Simulation summary

ZnAl₂B₆ (P6/mmm, #191), at the lattice parameters of MgAl₂B₆; DFT-PBEsol; density of states N(E) averaged over approximately EF ± 0.2 eV 0.105 states/eV per atom
WTi (Fd3̄m, #227); DFT-r2SCAN; cell volume per atom 16.0 Å3/atom
Li2GaBS4 (I-4); DFT-r2SCAN; cell volume per atom 17.4 Å3/atom
Mn₂FeNi₉ (P3̄m1, #164); DFT-HSE06; ΔEf -0.27 eV/atom
CaRh2GaSi (I4mm); DFT-r2SCAN; cell volume per atom 17.4 Å3/atom
NaBeAs (P63/mmc); r2SCAN+D3(BJ); average high-frequency dielectric constant 7.140; direction-averaged n(0) 2.672
NaScCdH₆ (P6̄, #174); SevenNet-l3i5 (machine-learned potential); VRH shear modulus G 19.39 GPa; Hill-averaged Young's modulus 50.79 GPa; polycrystalline Poisson's ratio ν (Hill average) 0.310; longitudinal wave velocity of the polycrystalline aggregate 4.681 km s⁻¹; transverse sound velocity vt of the polycrystalline aggregate 2.457 km s⁻¹; Debye temperature ΘD from the average sound velocity 371.1 K
NbMoPd (P4/nmm, #129); DFT-r2SCAN; calculated E_gap 0.00 eV
LaInSe₂ (P2₁, #4); PBE0; calculated E_gap 1.13 eV
Hf4PbGeAs6 (I-42m); vdW-DF3-opt1; ΔEf -0.60 eV/atom
SnSe₃ (P4/mmm, #123); DFT (LDA) (remark: doubtful); lowest zone-centre optic mode frequency (negative when imaginary) 56.73 cm⁻¹
Ga₃AlAs₂Sb₂ (Pmm2, #25), +0.8% equibiaxial strain in (100); TM; calculated minimum direct band gap 0.274 eV
Ir₈CoRu (P4/m, #83); DFT (LDA); density of states N(E) averaged over approximately EF ± 0.4 eV 1.048 states/eV per atom
aluminum tetraoxycarbide (Cmc2₁, #36); DFT-r2SCAN (remark: without LO-TO splitting); maximum zone-center phonon frequency (no LO-TO splitting) 919 cm⁻¹
V₂Al (Cmcm, #63); DFT-PBEsol; cell volume per atom 13.6 Å3/atom
YMn₂Cu (R3m, #160); MACE-MPA-0 (machine-learned potential); VRH shear modulus G 40.44 GPa; Hill-averaged Young's modulus 104.3 GPa; elastic constant C11 149.8 GPa; elastic constant C12 59.51 GPa; elastic constant C13 50.19 GPa; elastic constant C33 127.0 GPa
Cu₂Si (P4/nmm, #129), at the lattice parameters of Ni₂Si; DFT-HSE06; calculated E_gap 0.00 eV
L12 TaCo₃ (Pm3̄m, #221), +1.5% equibiaxial strain in (001); DFT-PBEsol; cell volume per atom 11.7 Å3/atom; vs measured: unstrained TaCo3 (Pm-3m): volume 12.36 Å³/atom (diffraction)
titanium orthosilicate (I4̄, #82); DFT-PBEsol (remark: doubtful); shortest O–X distance (X in the first shell) 1.622 Å
iridium diboride (Pmmn, #59); MS2; density of states N(E) averaged over approximately EF ± 0.4 eV 0.268 states/eV per atom
W₂IrNi (Pmm2, #25); DFT-HSE06; lowest zone-centre optic mode frequency (negative when imaginary) 83.47 cm⁻¹
Mg₂NiCu₃ (R3̄m, #166); PET-OMat-S (machine-learned potential); ΔEf -0.17 eV/atom
HfAuIn (F-43m); DFT-r2SCAN; calculated E_gap 0.51 eV
MoSi2-type Au₂Al; vdW-DF3-opt2; density of states N(E) averaged over approximately EF ± 0.2 eV 0.235 states/eV per atom; mean carrier speed at the Fermi energy 11.75 10⁵ m/s